First-principles data

| Formula | Symmetry | System | experiment | Theory | Remark | Result |
|---|---|---|---|---|---|---|
| Sr2AlNbO6 | #123 | (100) in-plane biaxial strain of -2% | - | PW91 | doubtful | conduction-band effective mass 0.41 m0 |
| ZrTaC2 | Pmmm | - | - | PBEsol | - | density of states N(E) averaged over approximately EF ± 0.2 eV 0.387 states/eV per atom |
| MnFe3 | #123 | (110)-plane biaxial strain: +2%, cell clamped out of plane | - | PBE | - | magnetic moment per atom 1.91 μB per atom |
| NbTiS4 | P-6m2 | +3.38% shear strain between [11-20] and [1-100] | - | r²SCAN+D3(BJ) | - | density of states N(E) averaged over approximately EF ± 0.2 eV 0.471 states/eV per atom; elastic strain energy 4.084 meV per atom; shear stress σs 1.974 GPa |
| SiSe2 | #152 | - | SiSe2 (bulk chain structure of edge-sharing tetrahedra, Ibam): highest zone-centre phonon = 515 cm⁻¹ (Raman) | PET-OMat-S+D3(BJ) (machine-learned potential) | without LO-TO splitting | highest optical phonon frequency at Γ 432 cm⁻¹ |
| rutile VO2 | P42/mnm | +1% biaxial strain in the (001) plane | - | r2SCAN | doubtful | relative change in the (001) interplanar spacing -0.819 % |
| ordered Sn0.25Si1.75GeC | #156 | - | - | PBEsol | - | cell length a 3.245 Å; unit cell dimension c 26.75 Å; mass per unit volume 4.449 g/cm^3; average nearest-neighbor distance 2.103 Å; minimum first-shell distance around Ge 2.298 Å; maximum first-shell bond length around germanium 2.449 Å |
| ordered Zr0.5Ti0.5Si | #11 | - | - | WC | - | calculated energy band gap 0.00 eV |
| chalcopyrite CdGeAs2 | - | (001) in-plane biaxial strain of -0.75% | - | r2SCAN | - | relative change in the (001) interplanar spacing 0.893 % |
| rhombohedral Bi2Se3 | R-3m | - | bulk modulus = 32.9 GPa (powder, equation-of-state fit) | PBE+D3 | - | bulk elastic modulus 32 GPa |
| ordered Si0.25Ge0.75 | #115 | (001) in-plane biaxial strain of +3.6% | - | LDA | - | mean atomic volume 22.1 Å3/atom |
| ordered ZnSn0.5Ge0.5O3 | #146 | - | - | GLLB-SC | - | conduction-band effective mass 0.26 m0 |
| Mg3SeTe2 | #164 | - | - | PET-OMat-S (machine-learned potential) | - | E_form -0.93 eV atom⁻¹ |
| CsMnBi | #129 | constrained to the RbMnBi lattice | unstrained CsMnBi (P4/nmm): ordered moment = 4.33 μB (powder, for Mn, 8.5 K, neutron diffraction) | LAK | - | highest spin magnetic moment among all atomic sites 4.342 μB |
| Ge3N4 | P31c | - | a = 8.196, c = 5.93 Å (α), density = 5.25 g/cm³ (α) | PBE | - | cell length a 8.303 Å; unit cell dimension c 6.004 Å; mass per unit volume 5.075 g/cm^3; average nearest-neighbor distance 1.852 Å; shortest distance between germanium and a neighbouring atom 1.844 Å |
| IrCu | #187 | - | - | PBE | - | density of states N(E) averaged over approximately EF ± 0.2 eV 1.247 states/eV per atom; mean carrier speed at the Fermi energy 2.968 10⁵ m/s |
| ThRh2Si2 | #139 | - | - | r2SCAN | - | cell length a 4.106 Å; unit cell dimension c 10.11 Å; mass per unit volume 9.623 g/cm^3; average nearest-neighbor distance 2.572 Å; minimum first-shell distance around Si 2.426 Å; maximum first-shell bond length around silicon 2.471 Å |
| AlB3N4 | #12 | (001) in-plane biaxial strain of -1% | - | PBE0@PBE | doubtful: the cell may not be fully relaxed | calculated energy band gap 4.69 eV |
| fcc Ni | - | ferromagnetic (111) planes stacked antiferromagnetically | - | LDA | doubtful | density of states N(E) averaged over approximately EF ± 0.4 eV 2.183 states/eV per atom |
| InGaNAs | #160 | uniaxial strain ∥ [0001]: +1% | - | PBE | - | calculated energy band gap 0.00 eV |
| Ba3In2O5F2 | #139 | - | - | PBEsol | - | calculated smallest direct gap 2.723 eV |
| Sn6S | #163 | - | - | rev-vdW-DF2 | - | cell length a 6.271 Å; unit cell dimension c 10.83 Å; mass per unit volume 6.704 g/cm^3; average nearest-neighbor distance 2.859 Å; minimum first-shell distance around S 2.859 Å; maximum first-shell bond length around sulfur 2.859 Å |
| CoNiAu2Sn4 | #10 | (100) in-plane biaxial strain of +2% | - | PET-OMat-S (machine-learned potential) | - | elastic strain energy 7.276 meV per atom; mean biaxial stress (tension positive) 2.866 GPa |
| HfNbC2 | P4/mmm | - | - | PBE | - | bulk elastic modulus 270 GPa |